Ta4VMn5 in P4/mmm by PET-OMat-S (machine-learned potential) → mean atomic volume 14 Å³ per atom
Cs2K2CdAsP in R3m by mBEEF → mean atomic volume 43 Å³ per atom
Pt3S4 in Pm-3n by SevenNet-l3i5 (machine-learned potential) → mean atomic volume 20 Å³ per atom
Cd2Ge in Fm-3m by DFT (r2SCAN) → mean atomic volume 23 Å³ per atom
Sn2Au3Sb2 in P-1 by OFR2 → mean atomic volume 24 Å³ per atom
GaCoMnTa in F-43m by r2SCAN+rVV10 → mean atomic volume 13 Å³ per atom
In2Ti in Cmmm by MACE-MPA-0 (machine-learned potential) → mean atomic volume 20 Å³ per atom
TaNb3Pt8 in Immm by PET-OMat-S (machine-learned potential) → mean atomic volume 17 Å³ per atom
LuNaO2 in I4_1/amd by DFT (r2SCAN) → mean atomic volume 13 Å³ per atom
ST12 Ge by PET-OMat-S (machine-learned potential) → mean atomic volume 22 Å³ per atom [experiment: volume 20.45 Å³/atom (diffraction)]
CrBr2 in P4_2/mnm by DFT (PBEsol) (remark: doubtful: it relaxed to a cell whose proportions differ from the given one's by over 8%) → mean atomic volume 25 Å³ per atom
Zn7Ag2Ca3 in R-3m by DFT (r2SCAN) → mean atomic volume 19 Å³ per atom
MnHf4 in I4/m by MS-B86bl → mean atomic volume 19 Å³ per atom
AlCo4B in I422 by MACE-MPA-0 (machine-learned potential) → mean atomic volume 10 Å³ per atom
GaCu3Ti2 in P2/m by PET-OMat-S (machine-learned potential) → mean atomic volume 14 Å³ per atom
CoFeN2 in P-4m2 by DFT (PBEsol) → mean atomic volume 9 Å³ per atom
PdCo5 in P4/mmm by DFT (PBEsol) → mean atomic volume 11 Å³ per atom
Ir2YP2 in P4/nmm by PET-MAD-S 1.6 (machine-learned potential) → mean atomic volume 16 Å³ per atom
Ni2Sc2Si in Immm by r2SCAN+rVV10 → mean atomic volume 15 Å³ per atom
PtCaGe in P2_1/c by PET-OMAD-S (machine-learned potential) → mean atomic volume 20 Å³ per atom [experiment: PtCaGe (Pnma): volume 19.59 Å³/atom (diffraction)]
Ba2Li4AsP3 in Amm2 by hybrid DFT (HSE06) → mean atomic volume 20 Å³ per atom
Ni2AlP in P21/c by DFT (r2SCAN) → mean atomic volume 12 Å³ per atom
Sn2PbTeSe2 in I4/mmm by DFT (PBEsol) → mean atomic volume 29 Å³ per atom
CoPtO3 in Cmmm by DFT (r2SCAN) → mean atomic volume 11 Å³ per atom
Hg3ZnS4 in Cm by DFT (r2SCAN) → mean atomic volume 24 Å³ per atom
Pt8Ag in I4/mmm by DFT (PBEsol) → mean atomic volume 15 Å³ per atom
Na4OBr2 in I4/mmm by WC → mean atomic volume 22 Å³ per atom [experiment: volume 21.77 Å³/atom (diffraction)]
GaNi2Ti2 in P4/mbm by r2SCAN+rVV10 → mean atomic volume 14 Å³ per atom
CdCu2GeS3Te in Cm by DFT (PBEsol) → mean atomic volume 21 Å³ per atom
Ru2SrGe2 in I4/mmm by DFT (r2SCAN) → mean atomic volume 19 Å³ per atom
BiSc2La2Sb in I4mm by SG4 → mean atomic volume 28 Å³ per atom
Zn4CaSr5 in P4/mmm by DFT (PBEsol) → mean atomic volume 31 Å³ per atom